{"formula": "Ba₄PTe₂Br", "sg": "I4/mmm, no. 139", "xc": "DFT (r2SCAN)", "elastic Debye temperature [K]": 183.5}
{"formula": "CsAg₂AuS₂", "sg": "C2/c, no. 15", "case": "keeping the RbAg₂AuS₂ lattice", "xc": "DFT (r2SCAN)", "hole mass (harmonic mean over directions) [m_e]": 0.513}
{"formula": "CH₇F₅N₆O₂S", "sg": "P1̄, no. 2", "case": "at a pressure of 2 GPa", "xc": "CHGNet 0.3.0+D3(BJ) (machine-learned potential)", "remark": "doubtful: it relaxed to a cell whose proportions differ from the given one's by over 8%; without LO-TO splitting", "top optical phonon [cm⁻¹]": 3549}
{"formula": "A15 V₃Co", "case": "ε_biax = +2% in the (110) plane", "xc": "hybrid DFT (HSE06)", "density of states within about 0.2 eV of the Fermi level [states/eV per atom]": 0.353, "energy relative to the unstrained cell [meV/atom]": 12.28, "mean in-plane stress, positive in tension [GPa]": 7.959}
{"formula": "VSi₂C₃", "sg": "Cmc2₁, no. 36", "case": "Cmc21 configuration, 56% heteroatomic pairs", "xc": "optB86b-vdW", "density of states within about 0.4 eV of the Fermi level [states/eV per atom]": 0.420, "spin polarisation near the Fermi level [%]": 71.04, "largest spin moment on one atom [μB]": 0.913}
{"formula": "IrCo₅Ag₂", "sg": "Amm2, no. 38", "case": "uniaxial strain ∥ [001]: -0.5%", "xc": "DFT (r2SCAN)", "net moment [μB per atom]": 1.35}
{"formula": "La₃Ru₂Ge₃", "sg": "C2/m, no. 12", "case": "ε_biax = -2% in the (010) plane", "xc": "hybrid DFT (HSE06)", "density of states within about 0.2 eV of the Fermi level [states/eV per atom]": 0.382, "energy relative to the unstrained cell [meV/atom]": 8.859, "mean in-plane stress, positive in tension [GPa]": -3.010}
{"formula": "ordered WSe₀.₂₅Te₁.₇₅", "sg": "P3m1, no. 156", "xc": "r²SCAN+rVV10", "mean electron mass [electron masses]": 0.48}
{"formula": "MnAl", "sg": "P4/mmm", "case": "spins parallel", "xc": "DFT (LDA)", "calculated band gap [eV]": 0.00}
{"formula": "Ga₃AlP₂As₂", "sg": "Fmm2, no. 42", "case": "ε_biax = +1% in the (100) plane", "xc": "v2-sregTM", "calculated band gap [eV]": 1.31}
{"formula": "C₄Br₄S₃", "sg": "P1̄, no. 2", "xc": "r²SCAN+D3(BJ)", "remark": "doubtful", "hole mass (harmonic mean over directions) [m_e]": 2.918}
{"formula": "LaErLi₂Si₂", "sg": "P3̄m1, no. 164", "xc": "DFT (PBEsol)", "density of states within about 0.2 eV of the Fermi level [states/eV per atom]": 1.445, "spin polarisation near the Fermi level [%]": -80.87, "largest spin moment on one atom [μB]": 2.631}
{"formula": "Ga5Al3Se7S", "sg": "P3m1", "case": "at 0.5 GPa", "xc": "HSE06+D3", "lattice constant a [Å]": 3.718, "lattice constant c [Å]": 32.33, "density [g/cm³]": 4.353, "mean distance to the nearest neighbour [Å]": 2.431, "shortest distance from Se to its first shell of neighbours [Å]": 2.430, "longest distance from Se to its first shell of neighbours [Å]": 2.448}
{"formula": "Ti₃TaC₃", "sg": "Cmcm, no. 63", "case": "ε_biax = +1.6% in the (010) plane", "xc": "hybrid DFT (HSE06)", "calculated band gap [eV]": 0.00}
{"formula": "Na₄SrTe₂F₂", "sg": "P4/mmm, no. 123", "case": "at a pressure of 2 GPa", "xc": "r²SCAN+D3(BJ)", "lattice constant a [Å]": 4.488, "lattice constant c [Å]": 11.46, "density [g/cm³]": 3.401, "mean distance to the nearest neighbour [Å]": 2.558, "shortest distance from Sr to its first shell of neighbours [Å]": 3.173, "longest distance from Sr to its first shell of neighbours [Å]": 3.173}
{"formula": "tetragonal Cu₃AsS₄", "case": "at a pressure of 1.5 GPa", "xc": "DFT (r2SCAN)", "remark": "doubtful: the gap is so narrow that the bands may be crossed or inverted", "calculated band gap [eV]": 0.08, "experimental value": "Cu3AsS4 (I-42m) at ambient pressure: band gap 1.2 eV"}